DFT results

Compound, Space group, Case, expt., Theory, Remark, Result
ordered Zr1.5Ti0.5N, Imma, Ima2 order, -, DFT-PBE, -, "near-Fermi-level density of states (DOS, window half-width ≈ 0.4 eV) 0.532 states/eV per atom; energy relative to the ordered Amm2 structure 5.084 meV per atom"
Mg2ZnO3, C2/m, -, -, DFT-r2SCAN, -, unit-cell edge length a 15.50 Å; lattice parameter b 2.988 Å; unit-cell parameter c 5.178 Å; density 4.761 g/cc; average distance from each atom to its closest neighbor 2.101 Å
ScInAlN3, P3m1, +1% biaxial strain in the (0001) plane, -, GLLB-SC, -, calculated min. direct gap 3.811 eV
WMo3S4Se4, Pm, +1% biaxial strain in the (001) plane, -, HSE06@PBE, -, calculated electronic band gap 1.15 eV
ordered Cd0.25Zn0.75O, P3m1, "+4.5% uniaxial strain along [0001], other dimensions held", -, DFT-PBEsol, without LO-TO splitting, highest Γ-point phonon frequency 522 cm⁻¹
anti-K2NiF4-type Ca4Sb2O, -, "-3% biaxial strain in the (001) plane, other dimensions held", -, DFT-PBEsol, -, E_strained − E_unstrained 21.72 meV per atom; mean in-plane stress (negative in compression) -4.912 GPa
TaGe2Sb, R3m, -, -, DFT-PBEsol, -, "near-Fermi-level density of states (DOS, window half-width ≈ 0.2 eV) 0.544 states/eV per atom; Fermi-surface average of vF 3.896 10⁵ m/s"
PbGe9, Imm2, -, -, DFT-PBEsol, -, volume per atom 24.5 Å^3/atom
NbNiSi, F-43m, -, -, DFT-r2SCAN, -, bulk modulus K 189 GPa
ordered ZnS0.5Se0.5, P3m1, +0.5% biaxial strain in the (0001) plane, -, Stillinger-Weber (force field), -, volume per atom 21.6 Å^3/atom
Li2Pd3SeO8, R-3m, -, -, SevenNet-l3i5 (machine-learned potential), -, lowest zone-center optical phonon frequency (negative if imaginary) -225.9 cm⁻¹
KSbP2, Fd-3m, -, -, DFT-PBE, -, "near-Fermi-level density of states (DOS, window half-width ≈ 0.2 eV) 0.960 states/eV per atom"
Pb3HfTi2S9, Cmmm, -, -, DFT-r2SCAN, -, volume per atom 23.1 Å^3/atom
Ru3WO8, R-3, +1.6% biaxial strain in the (0001) plane, -, DFT-PBEsol, -, "near-Fermi-level density of states (DOS, window half-width ≈ 0.4 eV) 0.644 states/eV per atom; E_strained − E_unstrained 6.843 meV per atom; mean in-plane stress (negative in compression) 7.134 GPa"
Cd4HgZnS6, Cm, at 4 GPa, -, Stillinger-Weber (force field), -, volume per atom 22.7 Å^3/atom
AgNS2, Imm2, -, -, r²SCAN+D3(BJ), doubtful, "near-Fermi-level density of states (DOS, window half-width ≈ 0.2 eV) 0.397 states/eV per atom"
ordered ZrS1.25Se0.75, -, "free-standing 2D crystal, +1.6% biaxial strain in its plane", -, DFT (LDA), -, harmonic mean of the directional hole effective masses 0.210 m_e
Li2TaNbO6, R-3, +1% uniaxial strain along [11-20], -, DFT-r2SCAN, doubtful, harmonic mean of the directional hole effective masses 1.711 m_e
Mg2GeSiO6, R3, -, -, DFT (LDA), -, harmonic mean of the directional hole effective masses 2.187 m_e
PdAg3Cu2Sn2, Pm, +1% biaxial strain in the (100) plane, -, DFT-PBEsol, -, volume per atom 16.5 Å^3/atom
Sn4Hf3GeN8, Pm, +0.5% biaxial strain in the (100) plane, -, DFT (LDA), -, longest Sn–neighbour distance in the first coordination sphere 2.272 Å; strain component in the direction normal to (100) -0.427 %
MoTiN2, P-6m2, -, -, DFT-r2SCAN, -, calculated electronic band gap 0.00 eV
GeSi6C7, R3m, -, -, DFT-PBE, -, harmonic mean of the directional hole effective masses 0.611 m_e
EuGd2S4, I-42d, -, -, PBE+U, -, volume per atom 22.3 Å^3/atom
InAlGa2As2Bi2, Pm, -, -, DFT (LDA), without LO-TO splitting, highest Γ-point phonon frequency 340 cm⁻¹
M-YTaO4, C2/c, -, -, DFT-PBE, doubtful: it includes the strain energy of another functional's geometry, energy difference ΔE with respect to the P2/c phase 5.25 meV per atom
PtZnGe2, P-3m1, on the lattice of PtZnSn2, -, DFT-PBE, -, DOS at the Fermi level 0.511 states/eV per atom; Fermi-surface average of vF 6.171 10⁵ m/s
wurtzite CdS, P63mc, -, band gap = 2.5 eV (wurtzite), DFT (LDA), -, calculated min. direct gap 1.017 eV
Sr3Mn10O17, R-3m, -, -, PBE+U, -, ΔHf -2.19 eV atom⁻¹
rock-salt SrSe, Fm-3m, -, "band gap = 3.81 eV (single crystal, optical spectra)", DFT-PBE, -, calculated electronic band gap 2.28 eV
Y2ScAlO6, P4/mmm, -, -, DFT-PBE, -, density 4.932 g/cc; average distance from each atom to its closest neighbor 2.048 Å; unit-cell edge length a 3.897 Å; unit-cell parameter c 7.663 Å; mean Y-site bond distance (CN = 12) 2.741 Å
SbI3, R-3, on the lattice of AsI3, unstrained SbI3 (R-3): band gap = 2.3 eV, HSE06@PBE, -, calculated min. direct gap 2.648 eV